First-principles data

crystal  space group  theory  remark  result  expt.
HfO4Sn  P-42_1m, no. 113  DFT-HSE06  -  calculated direct gap Eg^dir 4.46 eV; mass per unit volume 8.11 g/cm^3  -
Al2SeTe2  Cc, no. 9  DFT-HSE06  -  calculated direct gap Eg^dir 2.93 eV; calculated band gap with SOC 2.70 eV  -
Al2Mg2S5  P-3m1, no. 164  DFT-HSE06  -  calculated direct gap Eg^dir 3.14 eV  -
Bi2O6W  Aea2, no. 41  DFT-HSE06  -  calculated direct gap Eg^dir 3.32 eV; calculated band gap with SOC 3.31 eV  -
Ag2SnTeSe2  Cmc21  DFT-HSE06  -  calculated direct gap Eg^dir 0.75 eV  -
Ag2Cl5Hg  C2/c, no. 15  DFT-HSE06  -  calculated direct gap Eg^dir 0.88 eV  -
ordered BePbAs0.5P1.5  C2, no. 5  DFT-HSE06  -  calculated direct gap Eg^dir 0.70 eV  -
Ca6MoO8  Fm-3m, no. 225  DFT-HSE06  -  calculated direct gap Eg^dir 1.87 eV; calculated band gap with SOC 1.79 eV  -
Rb2S7Sb4  P2_1/c, no. 14  DFT-HSE06  -  calculated direct gap Eg^dir 1.94 eV  -
Al5As3S3  Cm, no. 8  HSEsol  -  calculated direct gap Eg^dir 2.32 eV; calculated band gap with SOC 2.31 eV; mass per unit volume 3.13 g/cm^3; formation energy with respect to competing phases 52 meV/atom  -
OTeZr  P4/nmm, no. 129  HSE06+D3  -  calculated direct gap Eg^dir 1.32 eV; calculated band gap with SOC 0.89 eV; mass per unit volume 7.05 g/cm^3; formation energy with respect to competing phases 4 meV/atom  -
OS2Sb2  P-1, no. 2  HSE06+D3  -  calculated direct gap Eg^dir 1.79 eV; mass per unit volume 5.20 g/cm^3; formation energy with respect to competing phases -3 meV/atom  density 4.5 g/cm³ (kermesite)
AgCuGeTe4Zn  I-4, no. 82  DFT-HSE06  -  calculated direct gap Eg^dir 1.01 eV; calculated band gap with SOC 0.78 eV; mass per unit volume 5.85 g/cm^3; formation energy with respect to competing phases -3 meV/atom  -
Ag2CdGeSTe3  Cm, no. 8  DFT-HSE06  -  calculated direct gap Eg^dir 0.68 eV; mass per unit volume 5.68 g/cm^3  -
NiO6SrTe  P312, no. 149  DFT-HSE06  -  calculated direct gap Eg^dir 3.29 eV  -
ordered Mg0.25Zn0.75Se  I-42m, no. 121  DFT-HSE06  -  calculated direct gap Eg^dir 2.68 eV; calculated band gap with SOC 2.54 eV  -
BeTe4Zn3  P-43m, no. 215  DFT-r2SCAN  -  calculated direct gap Eg^dir 2.31 eV  -
ordered Sc0.25Al0.75N  Cm, no. 8  DFT-HSE06  -  calculated direct gap Eg^dir 5.09 eV  -
CdZn3S4  P-43m  DFT-HSE06  -  calculated direct gap Eg^dir 2.95 eV  Cd0.25Zn0.75S (alloy, P63mc): band gap 3.2 eV (film, optical absorption)
Al3C3Lu  P6_3/mmc, no. 194  DFT-HSE06  -  calculated direct gap Eg^dir 2.01 eV  -
Ho6O12W  R-3, no. 148  DFT-HSE06  4f levels left out  calculated direct gap Eg^dir 4.67 eV; calculated band gap with SOC 4.49 eV  -
Br2HfS2  C2/m, no. 12  DFT-HSE06  -  calculated direct gap Eg^dir 2.61 eV  -
Cs6PbSe4  P6_3mc, no. 186  DFT-HSE06  -  calculated direct gap Eg^dir 2.41 eV; calculated band gap with SOC 2.26 eV  -
MgV2O5  Cmcm  PBE0  -  calculated direct gap Eg^dir 4.68 eV; mass per unit volume 3.40 g/cm^3; formation energy with respect to competing phases -7 meV/atom  -
CsTeF5  Pnma  DFT-HSE06  -  calculated direct gap Eg^dir 6.36 eV; calculated band gap with SOC 6.28 eV  -
KMgBi  P4/nmm  DFT-HSE06  -  calculated direct gap Eg^dir 1.05 eV  band gap 0.02 eV (single crystal, 5.2 K, scanning tunnelling spectroscopy)
ordered Ba0.5Ca0.5TiO3  Amm2, no. 38  DFT-r2SCAN  -  calculated direct gap Eg^dir 3.26 eV  -
C6H2F4  P2_1/c, no. 14  DFT-HSE06  -  calculated direct gap Eg^dir 5.64 eV  -
Ge2In6O9Pt  Fm-3m, no. 225  DFT-HSE06  -  calculated direct gap Eg^dir 2.71 eV  -
CMgN2  R-3m, no. 166  HSE06+D3  -  calculated direct gap Eg^dir 5.98 eV; mass per unit volume 2.52 g/cm^3  -
Ba4Bi2O  I4mm, no. 107  DFT-HSE06  -  calculated direct gap Eg^dir 1.11 eV  -
PmS2  P2_1/c, no. 14  DFT-HSE06  4f levels left out  calculated direct gap Eg^dir 1.75 eV  -